DFT (PBEsol) run on Cs2Pb2Cl3Br3 (P-4m2), -1% biaxial strain in the (001) plane finished: lattice constant a = 5.691 Å, cell length c = 11.53 Å, density ρ = 4.564 g/cm^3, mean distance to the closest neighbouring atom = 3.071 Å, minimum first-shell coordination distance d_min of Cs = 3.945 Å, maximum first-shell Cs–neighbour separation r_max = 4.158 Å
DFT-LDA run on Cd6S3SeTe2 (P3m1, trigonal), +3% biaxial strain in the (11-20) plane finished: lattice constant a = 4.321 Å, cell length c = 21.57 Å, density ρ = 5.430 g/cm^3, mean distance to the closest neighbouring atom = 2.588 Å, minimum first-shell coordination distance d_min of Se = 2.624 Å, maximum first-shell Se–neighbour separation r_max = 2.640 Å
DFT (PBEsol) run on ordered In0.5Ga0.5As (P3m1, trigonal), +0.75% biaxial strain in the (11-20) plane finished: lattice constant a = 4.165 Å, cell length c = 6.902 Å, density ρ = 5.389 g/cm^3, mean distance to the closest neighbouring atom = 2.518 Å, minimum first-shell coordination distance d_min of In = 2.592 Å, maximum first-shell In–neighbour separation r_max = 2.648 Å
r2SCAN meta-GGA run on Y2GeSiO7 (Cm, monoclinic), -1.5% uniaxial strain along [001] finished: lattice constant a = 6.971 Å, lattice parameter b = 9.133 Å, cell length c = 4.774 Å, density ρ = 4.361 g/cm^3, mean distance to the closest neighbouring atom = 1.779 Å, minimum first-shell coordination distance d_min of Ge = 1.733 Å
DFT-LDA run on SbNbO4 (Cmmm, orthorhombic) finished: lattice constant a = 6.966 Å, lattice parameter b = 7.068 Å, cell length c = 3.164 Å, density ρ = 5.941 g/cm^3, mean distance to the closest neighbouring atom = 2.014 Å; vs experiment: SbNbO4 (stibiocolumbite, Pna21): density 5.68 g/cm³
r2SCAN meta-GGA run on LiMnVF6 (P4_2nm, tetragonal) finished: lattice constant a = 4.694 Å, cell length c = 9.359 Å, density ρ = 3.652 g/cm^3, mean distance to the closest neighbouring atom = 1.970 Å, minimum first-shell coordination distance d_min of Li = 2.011 Å, maximum first-shell Li–neighbour separation r_max = 2.072 Å; vs experiment: a = 4.735, c = 9.41 Å (293 K, diffraction); LiMnVF6 (trigonal, LiMnGaF6 type, P321): density 3.705 g/cm³ (X-ray density)
r2SCAN meta-GGA run on Nb2CN (P4/mmm), +1% biaxial strain in the (001) plane finished: lattice constant a = 3.176 Å, cell length c = 4.422 Å, density ρ = 7.885 g/cm^3, mean distance to the closest neighbouring atom = 2.211 Å, minimum first-shell coordination distance d_min of C = 2.211 Å, maximum first-shell C–neighbour separation r_max = 2.246 Å
DFT (PBEsol) run on CoGe2 (Cmce), -0.5% uniaxial strain along [010] finished: lattice constant a = 10.78 Å, lattice parameter b = 5.569 Å, cell length c = 5.608 Å, density ρ = 8.056 g/cm^3, mean distance to the closest neighbouring atom = 2.441 Å, minimum first-shell coordination distance d_min of Co = 2.437 Å; vs experiment: unstrained CoGe2 (face-centered orthorhombic): density 7.5 g/cm³
DFT-LDA run on Ga4P3As (Pmm2) finished: lattice constant a = 3.854 Å, lattice parameter b = 7.708 Å, cell length c = 5.446 Å, density ρ = 4.586 g/cm^3, mean distance to the closest neighbouring atom = 2.347 Å
r2SCAN meta-GGA run on V3Pb (P6_3/mmc, hexagonal) finished: lattice constant a = 5.730 Å, cell length c = 4.527 Å, density ρ = 9.288 g/cm^3, mean distance to the closest neighbouring atom = 2.594 Å, minimum first-shell coordination distance d_min of V = 2.501 Å, maximum first-shell V–neighbour separation r_max = 3.230 Å
DFT (PBE) run on Y3Sc2In3N8 (Pm), +1.5% uniaxial strain along [010] finished: lattice constant a = 6.402 Å, lattice parameter b = 3.741 Å, cell length c = 10.96 Å, density ρ = 5.146 g/cm^3, mean distance to the closest neighbouring atom = 2.174 Å, minimum first-shell coordination distance d_min of Sc = 2.089 Å
DFT (PBE) run on PbZrO3 (P4mm), -2.25% biaxial strain in the (001) plane finished: lattice constant a = 4.071 Å, cell length c = 4.500 Å, density ρ = 7.715 g/cm^3, mean distance to the closest neighbouring atom = 2.127 Å, minimum first-shell coordination distance d_min of O = 1.959 Å, maximum first-shell O–neighbour separation r_max = 2.084 Å; vs experiment: unstrained PbZrO3 (Pbam): density 8.3 g/cm³
DFT (PBEsol) run on TaNbP2 (Pc) finished: lattice constant a = 4.688 Å, lattice parameter b = 4.688 Å, cell length c = 6.111 Å, density ρ = 8.993 g/cm^3, mean distance to the closest neighbouring atom = 2.513 Å, angle β between the conventional lattice vectors a and c = 112.6 degrees
DFT (PBEsol) run on Sc3YIn2Ga3N9 (P31m, trigonal) finished: lattice constant a = 5.505 Å, cell length c = 7.708 Å, density ρ = 6.474 g/cm^3, mean distance to the closest neighbouring atom = 2.177 Å, minimum first-shell coordination distance d_min of Ga = 2.072 Å, maximum first-shell Ga–neighbour separation r_max = 2.229 Å
PBE+D3(BJ) run on 1T-HfS2 (P-3m1) finished: lattice constant a = 3.605 Å, cell length c = 5.746 Å, density ρ = 6.229 g/cm^3, mean distance to the closest neighbouring atom = 2.541 Å, shortest Hf nearest-neighbor distance = 2.541 Å; vs experiment: a = 3.635, c = 5.837 Å (octahedral coordination), density 6.03 g/cm³ (hexagonal, theoretical density)
DFT (PBE) run on MgZnO2 (P3m1), -1% uniaxial strain along [0001] finished: lattice constant a = 3.310 Å, cell length c = 5.156 Å, density ρ = 4.130 g/cm^3, mean distance to the closest neighbouring atom = 1.994 Å, minimum first-shell coordination distance d_min of O = 1.985 Å, maximum first-shell O–neighbour separation r_max = 2.007 Å
DFT (PBE) run on SnGeSi2O8 (Cmm2, orthorhombic), -2% uniaxial strain along [100] finished: lattice constant a = 6.081 Å, lattice parameter b = 6.334 Å, cell length c = 5.852 Å, density ρ = 5.532 g/cm^3, mean distance to the closest neighbouring atom = 1.825 Å, minimum first-shell coordination distance d_min of Si = 1.775 Å
DFT (PBEsol) run on NbSnS4, nanosheet finished: lattice constant a = 3.489 Å, lattice parameter b = 6.404 Å, mean distance to the closest neighbouring atom = 2.483 Å, height difference Δz between the highest and lowest atoms = 2.891 Å
rev-vdW-DF2 run on AlB5P6 (Amm2, orthorhombic), at 6 GPa finished: lattice constant a = 6.254 Å, lattice parameter b = 3.254 Å, cell length c = 17.40 Å, density ρ = 2.502 g/cm^3, mean distance to the closest neighbouring atom = 1.870 Å, minimum first-shell coordination distance d_min of Al = 2.119 Å
r2SCAN meta-GGA run on FeVO3 (R3c, rhombohedral) finished: lattice constant a = 5.049 Å, cell length c = 13.58 Å, density ρ = 5.143 g/cm^3, mean distance to the closest neighbouring atom = 1.946 Å, minimum first-shell coordination distance d_min of Fe = 1.990 Å, maximum first-shell Fe–neighbour separation r_max = 2.156 Å
DFT (PBEsol) run on SiGe (Cm) finished: lattice constant a = 20.41 Å, lattice parameter b = 3.932 Å, cell length c = 5.554 Å, density ρ = 3.898 g/cm^3, mean distance to the closest neighbouring atom = 2.383 Å, angle β between the conventional lattice vectors a and c = 105.7 degrees
DFT (PBEsol) run on gold monosulfide (AuS) (P6_3mc, hexagonal) finished: lattice constant a = 3.812 Å, cell length c = 6.765 Å, density ρ = 8.937 g/cm^3
DFT (PBE) run on wurtzite beryllium sulfide, at 10 GPa finished: lattice constant a = 3.335 Å, cell length c = 5.506 Å, density ρ = 2.572 g/cm^3, mean distance to the closest neighbouring atom = 2.048 Å, minimum first-shell coordination distance d_min of S = 2.048 Å, maximum first-shell S–neighbour separation r_max = 2.056 Å; vs experiment: BeS (ZnS type, F-43m) at ambient pressure: density 2.36 g/cm³
DFT (PBEsol) run on HfVS4, nanosheet finished: lattice constant a = 3.401 Å, lattice parameter b = 5.903 Å, mean distance to the closest neighbouring atom = 2.407 Å, height difference Δz between the highest and lowest atoms = 2.970 Å
DFT (PBE) run on lithium bismuthate (LiBiO3) (R-3c, rhombohedral) finished: lattice constant a = 5.452 Å, cell length c = 14.45 Å, density ρ = 7.066 g/cm^3, mean distance to the closest neighbouring atom = 1.967 Å
r2SCAN meta-GGA run on Y3Si6N11 (P4bm, tetragonal) finished: lattice constant a = 9.898 Å, cell length c = 4.849 Å, density ρ = 4.120 g/cm^3, mean distance to the closest neighbouring atom = 1.811 Å, minimum first-shell coordination distance d_min of Si = 1.674 Å, maximum first-shell Si–neighbour separation r_max = 1.751 Å
rev-vdW-DF2 run on Ge2SbGaTe5 (P3m1, trigonal), -0.75% biaxial strain in the (0001) plane finished: lattice constant a = 4.163 Å, cell length c = 16.91 Å, density ρ = 6.377 g/cm^3, mean distance to the closest neighbouring atom = 2.920 Å, minimum first-shell coordination distance d_min of Sb = 2.997 Å, maximum first-shell Sb–neighbour separation r_max = 3.179 Å
r2SCAN meta-GGA run on WGeO4 (Pnna, orthorhombic), -0.5% biaxial strain in the (010) plane finished: lattice constant a = 5.519 Å, lattice parameter b = 11.44 Å, cell length c = 4.962 Å, density ρ = 6.794 g/cm^3, mean distance to the closest neighbouring atom = 1.867 Å, minimum first-shell coordination distance d_min of W = 1.811 Å
r2SCAN meta-GGA run on LaIr3 (R-3m, rhombohedral), at 12 GPa finished: lattice constant a = 5.294 Å, cell length c = 26.17 Å, density ρ = 16.84 g/cm^3, mean distance to the closest neighbouring atom = 2.717 Å, minimum first-shell coordination distance d_min of La = 3.057 Å, maximum first-shell La–neighbour separation r_max = 3.670 Å; vs experiment: LaIr3 (rhombohedral PuNi3 type, R-3m) at ambient pressure: a = 5.32, c = 26.34 Å (hexagonal setting, diffraction)
DFT (PBEsol) run on ZnNi2O4 (Imma, orthorhombic), -2.25% uniaxial strain along [100] finished: lattice constant a = 5.588 Å, lattice parameter b = 5.758 Å, cell length c = 8.408 Å, density ρ = 6.059 g/cm^3, mean distance to the closest neighbouring atom = 1.916 Å, minimum first-shell coordination distance d_min of O = 1.907 Å
DFT (PBE) run on In5GaAlN7 (R3m, rhombohedral), -2.4% biaxial strain in the (0001) plane finished: lattice constant a = 3.369 Å, cell length c = 60.44 Å, density ρ = 6.448 g/cm^3, mean distance to the closest neighbouring atom = 2.050 Å, minimum first-shell coordination distance d_min of Al = 1.871 Å, maximum first-shell Al–neighbour separation r_max = 2.021 Å
DFT (PBE) run on Cs2Sn2Br3I3 (Pmmm, orthorhombic), +0.75% biaxial strain in the (001) plane finished: lattice constant a = 5.931 Å, lattice parameter b = 6.193 Å, cell length c = 12.62 Å, density ρ = 4.026 g/cm^3, mean distance to the closest neighbouring atom = 3.279 Å, minimum first-shell coordination distance d_min of Cs = 4.229 Å